DFT results

[HSEsol] Sc2S2O6ClF in Pm, on the lattice of Sc2Se2O6ClF: theoretical band gap = 4.96 eV
[optB88-vdW] LaNaOS in P4/nmm: electron band mass = 0.38 m_e
[DFT-r2SCAN] Sr₃In₂As₄ in C2/m: theoretical band gap = 0.40 eV
[PET-OMAD-S (machine-learned potential)] AuMgCu₂ in P4/mmm: polycrystalline shear modulus in the Voigt-Reuss-Hill approximation = 48.37 GPa, Young's modulus (Voigt–Reuss–Hill average) = 127.8 GPa, second-order elastic constant C11 = 161.8 GPa, second-order elastic constant C12 = 101.1 GPa, second-order elastic constant C13 = 98.05 GPa, second-order elastic constant C33 = 152.2 GPa
[DFT-PBEsol] ordered AlP₀.₅As₀.₅ in P4̄m2: V/N = 21.7 Å³/atom
[DFT-r2SCAN] ordered Hf₀.₂Zr₀.₈ in I4/m: D(E) averaged from about 0.2 eV below to about 0.2 eV above E_F = 1.419 states/eV per atom, direction-averaged Drude plasma frequency = 5.350 eV, intraband plasma frequency ω_p (E ∥ ab) = 5.363 eV, c-axis Drude plasma frequency = 5.325 eV, orientationally averaged ρλ figure of merit = 7.828 10⁻¹⁶ Ω m², in-plane ρλ product = 7.837 10⁻¹⁶ Ω m²
[GW (G₀W₀@r²SCAN)] Ag₂GeS₃ in Cmc2₁: theoretical band gap = 1.46 eV [measured: optical gap 2.04 eV (extrapolated as for an indirect gap, at an unstated temperature, by diffuse reflectance, on a polycrystalline sample)]
[DFT-HSE06] YGaCu₂Te₄ in P2/m: V/N = 27.5 Å³/atom
[optB88-vdW] Ag₂Ni₃As in R3̄m: D(E) averaged from about 0.2 eV below to about 0.2 eV above E_F = 0.694 states/eV per atom
[vdW-DF-cx] BaIrCoB2 in I-4m2: theoretical band gap = 0.00 eV
[DFT-PBEsol] Li₃H₂F in P3̄m1: theoretical band gap = 4.10 eV
[DFT-PBEsol] BaMgCd in P6̄m2, using the BaMgAg cell parameters: D(E) averaged from about 0.2 eV below to about 0.2 eV above E_F = 1.078 states/eV per atom, avg. Fermi velocity v_F = 3.607 10⁵ m/s, direction-averaged Drude plasma frequency = 4.149 eV, intraband plasma frequency ω_p (E ∥ ab) = 4.324 eV, c-axis Drude plasma frequency = 3.776 eV, orientationally averaged ρλ figure of merit = 15.57 10⁻¹⁶ Ω m²